Simulation summary

With a learned potential, at 300 K with vibrations, on a structure that the potential relaxed and DFT didn't, we obtain for Ni2TaTe2 (Pnma) a vibrationally corrected equilibrium volume at 300 K (machine learning interatomic potential) of 19.74 Å^3/atom. As measured, Ni2TaTe2 (Pnma) has a volume of 19.68 Å³/atom (diffraction).
Calculations on Zr4SrN5 (C2/m) with a learned potential, at 300 K with vibrations, on a structure that the potential relaxed and DFT didn't yield a vibrationally corrected equilibrium volume at 300 K (machine learning interatomic potential) of 12.85 Å^3/atom.